Computed values

| crystal | space group | case | method | remark | result | experiment |
|---|---|---|---|---|---|---|
| Pt-Ti-Al compound PtTi₄Al₅ | #83 | on the lattice of PtNi4Al5 | r²SCAN | - | DOS within ~0.2 eV of EF 0.465 states/eV per atom | - |
| Fe₂AlB₂ (iron aluminum boride) | #65 | +3.6% uniaxial strain along [100] | r²SCAN+SOC | - | DOS within ~0.2 eV of EF 0.162 states/eV per atom; maximum local spin moment 1.604 Bohr magnetons; maximum absolute local orbital moment 0.009 Bohr magnetons | unstrained Fe2AlB2 (orthorhombic Fe2AlB2 type, Cmmm): ordered moment = 1 μB (powder, for Fe, magnetometry) |
| bcc La | - | - | HSE | - | DOS within ~0.2 eV of EF 2.510 states/eV per atom; average vF 3.138 10⁵ m/s | - |
| Cu-Sn compound Cu₆Sn | #166 | - | SOGGA | - | DOS within ~0.2 eV of EF 0.293 states/eV per atom | - |
| ZnY2Pd3 | P4/mmm | - | LDA | doubtful: the k-mesh, or the interpolation on it, may be too coarse | DOS within ~0.2 eV of EF 0.483 states/eV per atom | - |
| Zr₂IrNiGe₄ (zirconium iridium nickel germanide) | #6 | -1.5% uniaxial strain along [001] | r²SCAN | - | DOS within ~0.2 eV of EF 0.322 states/eV per atom; E_strained − E_unstrained 1.724 meV/atom; uniaxial stress (tension positive) -2.022 GPa | - |
| Au-Ag-Sn compound Au₅Ag₄Sn | #156 | - | GGA-PBEsol | - | DOS within ~0.2 eV of EF 0.280 states/eV per atom | - |
| PbSiC₂ | #25 | at 2 GPa | rev-vdW-DF2 | - | DOS within ~0.2 eV of EF 0.340 states/eV per atom | - |